First-principles data

| compound | symmetry | system | theory | remark | result | experimental value |
|---|---|---|---|---|---|---|
| MgSnSe2 | P4/nmm | - | r²SCAN+rVV10 | - | mean atomic volume 29 Å³/atom | - |
| CsCl-type CoFe | - | - | EAM (force field) | - | mean atomic volume 11 Å³/atom | volume = 11.66 Å³/atom (diffraction) |
| Ta2NbN3 | Imm2 | +3.6% [001] uniaxial strain, lateral dimensions fixed | GGA-PBEsol | - | ⟨d_NN⟩ 2.228 Å; minimum distance from Nb to its nearest neighbors 2.234 Å; maximum first-shell bond length around niobium 2.282 Å | - |
| PbGeSe3 | P3m1 | (0001)-plane biaxial strain: -3% | GGA-PBE | - | theoretical E_g 0.0 eV | - |
| Ba3Ti2ZrO9 | Amm2 | - | GGA-PBE | - | electron effective mass 0.82 m₀ | - |
| Cd4MnS5 | R3m | (0001)-plane biaxial strain: -1% | LDA+U | - | maximum atom-resolved spin moment 4.459 Bohr magnetons | - |
| cubic BaZrO3 | - | uniaxial [001] strain of +2.25% | rigid-ion Morse (force field) | - | mean atomic volume 15 Å³/atom | unstrained BaZrO3 (Pm-3m): volume = 14.73 Å³/atom (diffraction) |
| CdZnS2 | P-4m2 | at the lattice parameters of CdZnSe2 | HSE06 hybrid DFT | - | theoretical E_g 2.3 eV | - |
| BN | F-43m | external pressure of 1.5 GPa | GW (G0W0 from PBE) | doubtful: the pseudopotential, basis or grid may have caused an error | theoretical E_g 6.0 eV | BN (cubic, F-43m) at ambient pressure: band gap = 6.1 eV |
| LiAgH2O2 | Pma2 | - | HSE06 hybrid DFT | - | theoretical E_g 3.1 eV | - |
| In2GaSb3 | P3m1 | - | r2SCAN meta-GGA | - | heat of formation -0.2 eV atom⁻¹ | - |
| TiCo6Ge6 | P6/mmm | (11-20)-plane biaxial strain: +1% | GGA-PBE | - | mean atomic volume 13 Å³/atom | - |
| zinc-blende SiGe | F-43m | - | WC | - | mean atomic volume 21 Å³/atom | - |
| CaH12O6Br2 | P321 | - | LAK | - | theoretical E_g 4.7 eV | - |
| Ga4P3As | Amm2 | +1.5% uniaxial strain along [100] | GFN1-xTB (tight binding) | - | strain energy E_s 1.430 meV per atom; σ (uniaxial, tension positive) 1.349 GPa | - |
| AgIn | P4/mmm | relaxed from Cmmm | PET-OMat-S (machine-learned potential) | - | heat of formation 0.0 eV atom⁻¹ | - |
| ZrNbN2 | P-6m2 | - | GGA-PBE | - | near-Fermi-level density of states (DOS, window half-width ≈ 0.2 eV) 0.380 states/eV per atom; mean magnitude of the group velocity on the Fermi surface 4.282 10⁵ m/s | - |
| BiSbTe3 | Pmc21 | +1.6% biaxial strain in the (001) plane | PBE+D3(BJ) | - | orientationally averaged effective hole mass (harmonic average) 0.186 m₀; strain energy E_s 3.085 meV per atom; avg. in-plane stress (+ = tension) 0.958 GPa | BiSbTe3 (R-3m): hole mass = 0.14 m_e (single crystal, cyclotron mass, field normal to sample surface, p-type metallic sample, Shubnikov-de Haas oscillations) |
| Pb2ZrTiO6 | Pmm2 | - | optB86b-vdW | doubtful | electron effective mass 1.06 m₀ | - |
| Ti3VS8 | P2/m | - | DFT-LDA | - | near-Fermi-level density of states (DOS, window half-width ≈ 0.4 eV) 0.425 states/eV per atom; spin polarization near the Fermi level 3.87 %; maximum atom-resolved spin moment 0.131 Bohr magnetons | - |
| HgSe | P3221 | - | DFT-LDA | doubtful: it relaxed to a cell whose proportions differ from the given one's by over 8%; without LO-TO splitting | top zone-centre optical mode 211 cm⁻¹ | HgSe (F-43m): highest zone-centre phonon = 133 cm⁻¹ (90 K, Raman scattering) |
| TaPtSe4 | P2/m | at 6 GPa | PBE+D3(BJ) | - | near-Fermi-level density of states (DOS, window half-width ≈ 0.2 eV) 0.587 states/eV per atom | - |
| hexagonal Na3P | P63/mmc | - | GGA-PBEsol | - | theoretical E_g 0.4 eV | - |
| SrAu2O4 | I41/a | - | GGA-PBEsol | - | mean atomic volume 14 Å³/atom | volume = 13.88 Å³/atom (diffraction) |